Calculated properties

formula, symmetry, system, functional, remark, maximum zone-center phonon frequency (no LO-TO splitting) [cm-1], experimental value
intermetallic SrIrNi, Imma, -, r²SCAN, without LO-TO splitting, 193, -
intermetallic TaCoRh, C2/m, -, HSE06, without LO-TO splitting, 276, -
Ga2In2PSb3, Cm, at 1.5 GPa, PBEsol, without LO-TO splitting, 341, -
copper mercury indium selenide Cu2HgIn2Se5, Cm, -, PBEsol, without LO-TO splitting, 220, -
intermetallic Sc2CuGa3, P3m1, -, PBEsol, without LO-TO splitting, 266, -
Cd3BeSeTe3, P3m1, -, r²SCAN, without LO-TO splitting, 452, -
MgZn3SeTe3, R3m, -, PET-MAD-S 1.6 (machine-learned potential), without LO-TO splitting, 286, -
intermetallic LiYPdSn, F-43m, -, PET-OMat-S (machine-learned potential), without LO-TO splitting, 326, -
ordered CaSe0.25Te0.75, Cmmm, uniaxially strained by +1.5% along [010], PBEsol, without LO-TO splitting, 237, -
YInS2, R-3m, -, MACE-MPA-0 (machine-learned potential), without LO-TO splitting, 257, -
zirconium sulfide ZrS2, P6_3mc, (0001) in-plane biaxial strain of -1.5%, r²SCAN+D3(BJ), without LO-TO splitting, 366, "unstrained ZrS2 (1T trigonal (phase I), P-3m1): highest zone-centre phonon 332.7 cm⁻¹ (powder, Raman scattering)"
cubic ZrMnF6, -, -, AM05, without LO-TO splitting, 636, -
ordered GeS0.5Se1.5, Cm, (001) in-plane biaxial strain of -3.6%, r²SCAN+D3(BJ), without LO-TO splitting, 422, -
intermetallic BaPt, R-3m, -, PBEsol, without LO-TO splitting, 152, -
HfSiO4, P4/nbm, -, PBEsol, without LO-TO splitting, 896, "HfSiO4 (I41/amd): highest zone-centre phonon 1022 cm⁻¹ (powder, Raman spectroscopy)"
Ge2BO3Br, P321, -, r²SCAN, without LO-TO splitting, 1197, -
Cd2MnTe3, P63mc, -, r²SCAN, not the ground state; without LO-TO splitting, 197, -
VPt3, Pm-3m, -, MACE-MPA-0 (machine-learned potential), without LO-TO splitting, 177, -
In5P2As2Sb, R3m, -, PBEsol, without LO-TO splitting, 311, -
Al4InN2As3, I-4m2, with the lattice vectors of GaAl4N2As3, PET-OMAD-S (machine-learned potential), without LO-TO splitting, 529, -
Ti2TaW5, C2/m, +4.5% biaxial strain in the (001) plane, HSE06, without LO-TO splitting, 304, -
As2SSe2, R-3m, -, r²SCAN+D3(BJ), without LO-TO splitting, 270, -
rock-salt ZrN, Fm-3m, +4.5% shear strain between [001] and [110], r²SCAN, without LO-TO splitting, 491, -
CuGeP2, I-42d, -, LDA, without LO-TO splitting, 367, -
intermetallic Ti5Pb, Cmmm, -, HSE06, without LO-TO splitting, 299, -
HgZnC4N4Se3S, P1, -, PBEsol, without LO-TO splitting, 2168, -
hafnium titanium oxide Hf2Ti2O, P4/mmm, uniaxially strained by -1% along [110], PBEsol, without LO-TO splitting, 509, -
Ge5S3Se2, Immm, -, PBEsol, without LO-TO splitting, 232, -
GaCl2I, C2/m, -, HSE06+D3, without LO-TO splitting, 417, -
Ga5InTe3Se3, Cm, uniaxially strained by -1% along [010], PET-OMAD-S+D3(BJ) (machine-learned potential), without LO-TO splitting, 288, -
Al4N3Sb, Pmm2, with the lattice vectors of Al4N3As, r²SCAN, without LO-TO splitting, 722, -
Cu2HfS3, C2/m, -, PET-OMAD-S (machine-learned potential), without LO-TO splitting, 361, -